Computed values

According to GAM, cesium oxide (CsO) [#64] has a volume of 28.2 Å³/atom. In experiments on CsO (Immm), the volume is 26.11 Å³/atom (diffraction).
At the BEEF-vdW level, WRh₂Cu intermetallic [#139] shows a volume of 14.1 Å³/atom.
At the optB86b-vdW level, PtS [P42/mmc] shows a volume of 18.7 Å³/atom. As measured, PtS (P42/mmc) has a volume of 18.36 Å³/atom (diffraction).
According to r2SCAN+rVV10, ScGe₂SbSe₂S₃ [#8] has a volume of 23.7 Å³/atom.
According to MACE-MPA-0 (machine-learned potential), gold manganese antimonide (AuMnSb) [#129] (remark: not the ground state) has a volume of 22.5 Å³/atom. When AuMnSb (F-43m) is measured, the volume is 21.58 Å³/atom (diffraction).
At the SOGGA level, Cu₃AuAg₈ intermetallic [#12] shows a volume of 15.2 Å³/atom.
At the HSE level, HfGa₃ intermetallic [#69] shows a volume of 17.0 Å³/atom. Measurements on HfGa3 (I4/mmm) find a volume of 17.01 Å³/atom (diffraction).
At the LDA level, Zn2GeSe4 [I-42m] shows a volume of 23.0 Å³/atom.
According to SOGGA, ordered HgBe₂S₁.₅Se₁.₅ [#156] has a volume of 18.8 Å³/atom.
At the rigid-ion Morse (force field) level, titanium tin oxide (TiSnO₄) [#109] shows a volume of 11.2 Å³/atom.
At the r²SCAN level, ordered Ga₀.₇₅Al₀.₂₅P₀.₂₅As₀.₇₅ [#160] (+2.4% (11-20) biaxial strain) shows a volume of 23.0 Å³/atom.
According to HISS, iron copper sulfide (FeCu₄S₄) [#121] (+3% [001] uniaxial strain) has a volume of 17.3 Å³/atom.